Simulation summary

Calculations on TiZrC2 (P4/mmm) with GGA-PBEsol yield a volume of 11.4 A^3/atom.
Calculations on TiNiSi4 (#38) with GGA-PBEsol yield a volume of 13.1 A^3/atom.
With LDA, we obtain for NiFe (#221) a volume of 10.6 A^3/atom. When NiFe (P4/mmm) is measured, the volume is 11.49 Å³/atom (diffraction).
With rev-vdW-DF2, we obtain for WMo3O12 (Pm) (+1.5% biaxial strain in the (001) plane) a volume of 12.8 A^3/atom.
With LDA, we obtain for L11 PtCu (#166) (+1% equibiaxial strain in (0001)) a volume of 13.2 A^3/atom.
Calculations on Li2PtGa (#216) (+1.5% equibiaxial strain in (110)) with GGA-PBEsol yield a volume of 13.9 A^3/atom. Experimentally, unstrained Li2PtGa (F-43m) has a volume of 13.97 Å³/atom (diffraction).
Calculations on SnTiSi2O8 (#65) with rigid-ion Morse (force field) yield a volume of 9.7 A^3/atom.
With MACE-MPA-0 (machine-learned potential), we obtain for In2AlN2As (#6) (+0.8% equibiaxial strain in (010)) a volume of 17.5 A^3/atom.
Calculations on TiTaO4 (Pmn21) (-1% biaxial strain in the (100) plane) with PET-OMat-S (machine-learned potential) yield a volume of 11.3 A^3/atom.
With GGA-PBE, we obtain for Pb2ZrTiO6 (P4/mmm) (at 2.5 GPa) a volume of 13.4 A^3/atom.
Calculations on In2GaAl3Sb6 (#8) with PET-MAD-S 1.6 (machine-learned potential) yield a volume of 31.1 A^3/atom.
With LDA, we obtain for In2PAs (#115) (under uniaxial strain of +4.5% in the [001] direction) a volume of 26.6 A^3/atom.
Calculations on W2SSe3 (#156) (under uniaxial strain of +1.5% in the [1-100] direction) with rVV10 yield a volume of 20.7 A^3/atom.
Calculations on TiTaCo2Al8 (#44) (+3% equibiaxial strain in (001)) with GGA-PBEsol yield a volume of 14.8 A^3/atom.
With GGA-PBE, we obtain for In3GaSbAs3 (#6) a volume of 29.7 A^3/atom.
Calculations on Cd2SnMgO4 (P4mm) (at 2.5 GPa) with PET-MAD-S 1.6 (machine-learned potential) yield a volume of 14.0 A^3/atom.
Calculations on KBaI3 (R-3) with PET-OMat-S+D3(BJ) (machine-learned potential) yield a volume of 50.7 A^3/atom.
With SevenNet-l3i5 (machine-learned potential), we obtain for TaVTe8 (#89) (+1.2% equibiaxial strain in (110)) a volume of 31.3 A^3/atom.
Calculations on MoMnB8 (#10) with GGA-PBEsol yield a volume of 7.8 A^3/atom.
With MACE-MPA-0 (machine-learned potential), we obtain for Sn4S7Te (#160) a volume of 25.3 A^3/atom.
With rev-vdW-DF2, we obtain for PbZnTe2 (#187) a volume of 38.3 A^3/atom.
Calculations on GeSi2 (#8) (under uniaxial strain of +2% in the [010] direction) with Tersoff (force field) yield a volume of 21.1 A^3/atom.
Calculations on Hf2ZrTiO8 (#6) (under uniaxial strain of +1.6% in the [010] direction) with GGA-PBEsol yield a volume of 11.1 A^3/atom.
Calculations on PtMn (P4/mmm) with GGA-PBEsol (remark: doubtful: the run may have ended in a false, metastable or unconverged electronic or spin state) yield a volume of 13.9 A^3/atom. As measured, it has a volume of 14.66 Å³/atom (diffraction).